DFT results

## Ge5Si7 (Cm)
PET-MAD-S 1.6 (machine-learned potential) results
volume per atom: 21 A^3/atom

## 2H-SiGe
Tersoff (force field) results
volume per atom: 21 A^3/atom

## Zr2CN (P4mm)
PET-OMAD-S (machine-learned potential) results
volume per atom: 12 A^3/atom

## Hg3Zn3S5Se (P3m1), +1% biaxial strain in the (0001) plane
WC results
volume per atom: 24 A^3/atom

## intermetallic TiMoCoAl (Pmmm, No. 47)
PET-OMat-S (machine-learned potential) results
volume per atom: 14 A^3/atom

## yttrium tantalum niobium oxide Y2TaNbO8 (C2, No. 5), +1% equibiaxial strain in (001)
SevenNet-l3i5 (machine-learned potential) results
volume per atom: 13 A^3/atom

## gold diantimonide (AuSb2) (Fm-3m, No. 225)
DFT-r2SCAN results
volume per atom: 27 A^3/atom
experiment: volume = 24.57 Å³/atom (diffraction)

## chalcopyrite CdGeAs2 (I-42d), +1.5% biaxial strain in the (001) plane
DFT (LDA) results
volume per atom: 25 A^3/atom

## silver telluride AgTe (Fm-3m, No. 225)
DFT-PBE results
volume per atom: 25 A^3/atom
experiment: AgTe (Pnma): volume = 25.74 Å³/atom (diffraction)

## BaH2 (Pnma), -2.4% uniaxial strain along [100]
optB88-vdW results
volume per atom: 18 A^3/atom
experiment: unstrained BaH2 (Pnma): volume = 18.54 Å³/atom (diffraction)

## HfTaTi2Si4 (Pmm2), at 6 GPa
vdW-DF-cx results
volume per atom: 15 A^3/atom

## zirconium titanium vanadium silicide Zr2TiVSi4 (Pmm2, No. 25), 12 GPa
DFT-PBEsol results
volume per atom: 15 A^3/atom

## intermetallic Ta3Mo5 (Pmmm, No. 47), -1.5% equibiaxial strain in (010)
DFT-r2SCAN results
volume per atom: 16 A^3/atom

## Ni4GeSi3 (P21, No. 4), -3% equibiaxial strain in (001)
CHGNet 0.3.0 (machine-learned potential) results
volume per atom: 12 A^3/atom

## intermetallic LiSc2Ga2 (P4/mbm, No. 127), +1.2% equibiaxial strain in (100)
DFT-PBE results
volume per atom: 20 A^3/atom

## FeCoB (Amm2), +3% uniaxial strain along [100]
DFT-PBE results
volume per atom: 9 A^3/atom

## Cu6STe5 (Pmm2, No. 25), +0.5% equibiaxial strain in (001)
PBE+D3(BJ) results
volume per atom: 20 A^3/atom

## indium gallium nitride InGaN2 (R3m, No. 160), 1 GPa
CHGNet 0.3.0 (machine-learned potential) results
volume per atom: 14 A^3/atom

## indium(III) nitride (InN), uniaxially strained by +1.5% along [0001]
DFT-PBE results
volume per atom: 16 A^3/atom
experiment: unstrained InN (P63mc): volume = 15.39 Å³/atom (diffraction)

## Si2GeO6 (C222, No. 21), -3% equibiaxial strain in (100)
DFT-PBEsol results
volume per atom: 14 A^3/atom

## sodium bismuth selenide Na3BiSe3 (P213, No. 198)
PET-OMat-S+D3(BJ) (machine-learned potential) results
volume per atom: 24 A^3/atom

## L12 NiFe3, uniaxially strained by +1% along [001]
MACE-MPA-0 (machine-learned potential) results
volume per atom: 12 A^3/atom

## intermetallic LuPdIn (P-62m, No. 189), -2% equibiaxial strain in (0001)
DFT-r2SCAN results
volume per atom: 20 A^3/atom

## Sn3Si3N8 (R3, No. 146)
DFT-PBEsol results
volume per atom: 12 A^3/atom